Crystal & Space group & System & Method & Result & expt. \\
\hline
Ga$_3$Bi$_5$ & P3m1, No. 156 & - & r²SCAN+rVV10 & net magnetization 0.0 μ_B/atom & - \\
In$_2$RuO$_6$ & P321, No. 150 & - & r2SCAN & net magnetization 0.2 μ_B/atom & - \\
LaMnRhO4 & Pnma & - & r²SCAN+U & calculated minimum direct energy gap 1.31 eV & - \\
Ba$_2$Sr$_2$BeO$_5$ & P-1, No. 2 & - & r2SCAN & average volume per atom 18 Å^3/atom & - \\
Zn3Be2O5 & P3 & - & r2SCAN & calculated minimum direct energy gap 1.03 eV & - \\
LiAgSn$_2$F$_{10}$·2H$_2$O & P1, No. 1 & - & r2SCAN & theoretical density 4.07 g/cc; formation energy with respect to competing phases 3 meV atom⁻¹; E$_{coh}$ per atom 3.86 eV/atom & - \\
Sr$_2$Fe$_3$RuSi$_4$ & P1, No. 1 & - & r2SCAN & modulus of elasticity in shear 60 GPa; E 145 GPa & - \\
Cu3NbO6 & Ia-3 & - & r2SCAN & modulus of elasticity in shear 68 GPa; E 182 GPa & - \\
1T-HfTe$_2$ & P-3m1, No. 164 & - & HSE06 with spin-orbit coupling & HSE06 separation of the Weyl nodes closest to the Fermi level 0.00 Å⁻¹; base-10 logarithm of the electron carrier concentration per cubic centimeter at 300 K, calculated with the HSE06 hybrid functional 20.3 & - \\
RhSiSe$_3$Cl & Cm, No. 8 & - & r²SCAN+rVV10 & theoretical density 4.71 g/cc; formation energy with respect to competing phases 20 meV atom⁻¹; E$_{coh}$ per atom 4.06 eV/atom & - \\
Os$_2$Be$_{17}$ & R-3m, No. 166 & - & r2SCAN & calculated energy band gap 0.0 eV & - \\
β-Li$_3$VO$_4$ & - & - & HSEsol & calculated minimum direct energy gap 5.98 eV; theoretical density 2.75 g/cc; formation energy with respect to competing phases -149 meV atom⁻¹ & optical gap 3.87 eV (single crystal, UV-visible transmission edge) \\
Hf3SiC2 & P63/mmc & - & the RPA on formation and cohesion (on r²SCAN's orbitals) & formation energy from exact exchange plus RPA correlation (EXX+RPA) -0.92 eV/atom; RPA cohesive energy 7.20 eV/atom & - \\
HgBeSe$_2$ & I-42d, No. 122 & - & HSE06 & calculated energy band gap 1.9 eV & - \\
VWCu$_2$ & P2$_1$/m, No. 11 & nonmagnetic calculation & r2SCAN & theoretical density 11.43 g/cc; E$_{coh}$ per atom 5.11 eV/atom; total DOS at the Fermi energy 0.56 per eV per atom & - \\
MnScThO5 & Pnma & - & r²SCAN+U & heat of formation -3.3 eV/atom & - \\